Simulation summary

## Ti6GaSb (Pm-3)
PET-OMat-S (machine-learned potential) results
Hill-averaged shear modulus GH: 36.41 GPa
aggregate Young's modulus Y (VRH): 98.05 GPa
elastic stiffness coefficient c11: 185.9 GPa
elastic stiffness coefficient c12: 66.68 GPa
elastic stiffness coefficient c44: 25.88 GPa
Poisson's ratio (Voigt–Reuss–Hill average): 0.346

## ordered LiSrBr0.5Cl2.5 (P1)
hybrid DFT (HSE06) results
calculated energy band gap: 6.3 eV

## WC-type NbN (P-6m2), +1.5% shear strain between [11-20] and [1-100]
DFT (r2SCAN) results
lowest ω_opt(Γ) (< 0 if imaginary): 518.5 1/cm

## ZnAgRbS2 (C2/c), on the lattice of RbNaZnS2
DD-RSH-CAM results
calculated energy band gap: 2.7 eV
experiment: unstrained ZnAgRbS2 (alloy, I4/mmm): band gap = 2.05 eV (UV-vis diffuse reflectance)

## RbO2Cl (Cmcm), +1% biaxial strain in the (001) plane, other dimensions held
DFT (r2SCAN) results
calculated energy band gap: 2.9 eV

## ordered MgSb0.5As1.5 (C2)
DFT-PBEsol results
compression modulus: 36 GPa

## RuCrTa2 (P4/mmm)
SCAN results
enthalpy of formation: -0.4 eV atom⁻¹

## Sr2AuP (Fm-3m)
PET-OMat-S (machine-learned potential) results
lowest ω_opt(Γ) (< 0 if imaginary): 70.32 1/cm
lattice thermal conductivity (κxx + κyy + κzz)/3 at room temperature: 1.216 W/(m·K)
average κL at room temperature (isotopically pure): 1.217 W/(m·K)